DFT results

Crystal & Symmetry & Case & Method & Remark & Result & expt. \\
\hline
AlCuSTe & I212121, orthorhombic & Cl at the S position (Cl_S), sublattice concentration 1/8 & PET-OMAD-S (machine-learned potential) & - & energy of substitution 0.83 eV & - \\
Cd4S4SeZn & Imm2, orthorhombic & - & HISS+SOC & - & calculated minimum direct band gap 2.344 eV & - \\
Hf2IrPd & Cmcm, orthorhombic & - & DFT-HSE06 & - & calculated energy gap 0.00 eV & - \\
RuNiCu9Al & P3m1 & neutral Cu vacancy (next to 3 Al, 10 Cu and 1 Ru), 36-atom cell, from the pure elements & DFT-PBEsol & - & E_f 0.83 eV & - \\
(11-20)-oriented As4TiZr3 surface & P3m1, trigonal & 9.3 Å thick layer & MACE-MPA-0 (machine-learned potential) & - & specific surface energy 1.32 J m⁻² & - \\
HfTiSe4 & Imma & neutral F interstitial, 24-atom cell & r2SCAN+rVV10 & doubtful & net spin magnetization integrated over the cell 0.226 Bohr magnetons; highest spin moment of any atom 0.105 Bohr magnetons & - \\
Sr2CuO3 (distrontium cuprate) & Immm, orthorhombic & Gd at the Sr position (Gd_Sr), sublattice concentration 1/10 & DFT-PBEsol & - & lattice parameter a 3.447 angstrom; lattice parameter b 3.906 angstrom; c lattice constant 12.52 angstrom; avg. dopant–NN distance (7 neighbors) 2.421 angstrom; relative variation of the volume per atom -0.984 % & - \\
K2PbSeTe & P21/m & (010) surface, 9.0 Å film & DFT-HSE06 & - & CBM depth below vacuum 1.72 eV & - \\
AuLa2Pt4Sn3 & P-4m2, tetragonal & neutral Sn vacancy defect (Vac_Sn) (5-fold site), 30 atoms/cell & DFT-HSE06 & - & DOS near EF (about ±0.4 eV) 0.458 states/eV per atom & - \\
CaFeNiSi2 & I-4m2, tetragonal & neutral Si on the Fe site (Si_Fe), 45-atom simulation cell, with respect to the elemental phases & DFT-r2SCAN & - & E_f 0.26 eV & - \\
NbS7SeW3 & Cm, monoclinic & As at the S position (As_S) (site 4 of 7), sublattice concentration 1/14 & HSE12 & - & DOS near EF (about ±0.4 eV) 0.178 states/eV per atom & - \\
(10-10)-oriented As2MoTa surface & P-3m1, trigonal & 8.6 Å thick layer & HISS+SOC & doubtful: it includes the strain energy of another functional's geometry & specific surface energy 1.64 J m⁻² & - \\
InBr3 (indium(III) bromide) & C2/m, monoclinic & - & PET-OMat-S+D3(BJ) (machine-learned potential) & - & mean atomic volume 31.5 Å3/atom & volume = 30.33 Å³/atom (diffraction) \\
Au2InNi & - & (100)-oriented film, film thickness ca. 8 Å, Miller indices {110} referred to the underlying tetragonal lattice & HSEsol & doubtful & DOS near EF (about ±0.2 eV) 0.330 states/eV per atom & - \\
BaSiF6 (barium hexafluorosilicate) & Fm-3m, cubic & (110) face, 15.1 Å thick layer & DFT-PBEsol & - & specific surface energy 0.49 J m⁻² & - \\
C2Ge3Si4Sn & Cm, monoclinic & neutral native C interstitial (C_i), 30 atoms/cell & DFT-r2SCAN & - & DOS near EF (about ±0.4 eV) 0.131 states/eV per atom & - \\
HfSe2Te2Ti & P3m1, trigonal & - & HSE06+D3(BJ) & - & DOS near EF (about ±0.4 eV) 0.265 states/eV per atom & - \\
Co4Ge3Mn4SnTi4 & P-43m, cubic & - & MACE-MPA-0 (machine-learned potential) & - & bulk modulus 162 GPa & - \\
(010)-oriented Ru6SiV5 surface & Cmmm, orthorhombic & 19.0 Å thick layer & DFT-HSE06 & - & work function φ 4.90 eV & - \\
GdS2 (gadolinium disulfide) & P21/c, monoclinic & (001) face, 7.8 Å thick layer & DFT-HSE06 & - & calculated energy gap 2.64 eV & - \\
(11-20)-oriented In2NTi2 surface & R-3m, rhombohedral & 9.4 Å thick layer & DFT-r2SCAN & - & work function φ 3.69 eV & - \\
MnCoFe2Pd6Ni6 & I4mm & - & DFT-PBEsol & - & ΔHf -0.03 eV atom⁻¹ & - \\
MgNSc2 & P63/mmc, hexagonal & - & PET-OMat-S (machine-learned potential) & - & mean atomic volume 17.9 Å3/atom & - \\
CoIrLaP2 & I-4m2, tetragonal & neutral C at an interstitial site (C_i), 25 atoms/cell & TASK & - & DOS near EF (about ±0.4 eV) 0.562 states/eV per atom & - \\
Ga7Te10 & R32, rhombohedral & - & TASK & - & calculated largest eigenvalue gap in the neighborhood of the Fermi level 1.575 eV; calculated E_LUMO − E_HOMO 1.575 eV & - \\
PS9Te2Zr6 & - & free-standing 2D crystal, middle impurity pair & DFT-HSE06 & - & calculated largest eigenvalue gap in the neighborhood of the Fermi level 1.533 eV; calculated E_LUMO − E_HOMO 1.533 eV & - \\
(11-20)-oriented BaGe2Ni surface & R-3m, rhombohedral & 14.2 Å thick layer & BEEF-vdW & doubtful & DOS near EF (about ±0.2 eV) 0.649 states/eV per atom & - \\
Mo & Im-3m & - & DFT (LDA) & - & DOS near EF (about ±0.4 eV) 0.677 states/eV per atom & - \\
GeLi2MgTe4 & I-4, tetragonal & I at the Te position (I_Te), sublattice concentration 1/16 & HSE12s & - & calculated largest eigenvalue gap in the neighborhood of the Fermi level 0.690 eV; calculated E_LUMO − E_HOMO 0.599 eV; net spin magnetization integrated over the cell 1 Bohr magnetons; highest spin moment of any atom 0.240 Bohr magnetons & - \\
RhNi4 & I4/m & - & SevenNet-0 (machine-learned potential) & - & ΔHf 0.03 eV atom⁻¹ & - \\
Ba3BiO9Ru2 & P-3m1, trigonal & neutral Ru vacancy defect (Vac_Ru), 30 atoms/cell & optB86b-vdW & - & DOS near EF (about ±0.4 eV) 0.569 states/eV per atom & - \\
Au7InSb2Sn2 & Fmmm, orthorhombic & Zn at the Au position (Zn_Au) (6-fold site), sublattice concentration 1/14 & DFT-r2SCAN & - & DOS near EF (about ±0.4 eV) 0.404 states/eV per atom & - \\